Calculated properties

TiVN (space group P4/nmm) | r²SCAN | calculated band gap: 0.00 eV
defect chalcopyrite HgGa2S4 | r2SCAN+rVV10 | bulk modulus: 46 GPa; vs lab value: bulk modulus 48.1 GPa (defect chalcopyrite, powder, high-pressure experiment)
AgNb2Te4 (space group Pm) | r2SCAN+rVV10 | density: 7.37 g/cm³ | energy above competing phases: 21 meV/atom | cohesive energy: 4.27 eV/atom | states at Fermi level: 0.43 per eV per atom
CdZn4Te5 (space group I-4), neutral Te vacancy, Te-rich | r2SCANh | defect formation energy: 3.24 eV
TaAlGe (space group P3212) | r²SCAN | volume: 16.1 Å³/atom
Hg7Cd24MoTe32 (space group P-42m) | r2SCAN+rVV10 | net moment: 0.00 μB/atom
ferroelectric perovskite CdTiO3 (space group Pna21) | HSE06 | calculated least direct gap: 3.98 eV | calculated band gap with spin-orbit coupling: 3.98 eV; vs lab value: CdTiO3 (phase not stated): band gap 2.8 eV; CdTiO3 (Pnma): band gap 2.8 eV (powder, diffuse reflectance)
Cu16Zn8Sn7CS32 (space group Cm) | r2SCANh | calculated band gap: 1.25 eV
AlPO4 (space group I-4) | r2SCAN+rVV10 | calculated band gap: 6.51 eV; vs lab value: AlPO4 (phase not stated): optical gap 8.1 eV
Lu16V15O60(AsO4) (space group I-4m2) | HSE06 | calculated band gap: 4.54 eV
NpPt2In7 (space group I4/mmm) | r²SCAN | largest atomic moment: 3.85 μB | magnetisation: 0.00 T | size of the spin polarisation at Fermi level: 0.00 % | lead of parallel spins over the best other order: -9 meV per magnetic atom
LiBiO3 (space group Pccn) | r²SCAN | bulk modulus: 99 GPa
RbLiSnO2(001) (space group C2/m), atoms: as cut | HSE06, as a correction to r2SCAN+rVV10 | ionisation energy by HSE06: 1.75 eV | electron affinity by HSE06: -0.64 eV
Mg2PN3 (space group Cmc21) | r²SCAN | density: 3.12 g/cm³ | energy above competing phases: -244 meV/atom | cohesive energy: 4.65 eV/atom
B2 MgAu(111) (space group Pm-3m) | r²SCAN | work function: 3.94 eV
In2TeS2 (space group I41md) | r²SCAN | bulk modulus: 19 GPa
Rb2Zn2Mo3O12 (space group P21/c) | r2SCAN+U | volume: 16.9 Å³/atom
Ti5ON4 (space group Immm), (010) surface | r²SCAN | work function: 2.61 eV
YZrB4 (space group Pmmm) | r²SCAN | net moment: 0.00 μB/atom
BaZn11(100) (space group I41/amd) | r²SCAN | work function: 3.06 eV
Zr6N5 (space group C2/m), dilute-limit Mg incorporation | r²SCAN | heat of solution of Mg: 1.17 eV | heat of solution of Mg at saturation: 1.17 eV | change of volume by one atom of Mg: -2.7 Å³
W3Al (space group Pm-3n) | r²SCAN | volume: 15.3 Å³/atom
β-LiGaO2 | r²SCAN | bulk modulus: 95 GPa
LiPb11Sn4Te16 (space group Cm), no spin | HSEsol | density: 7.73 g/cm³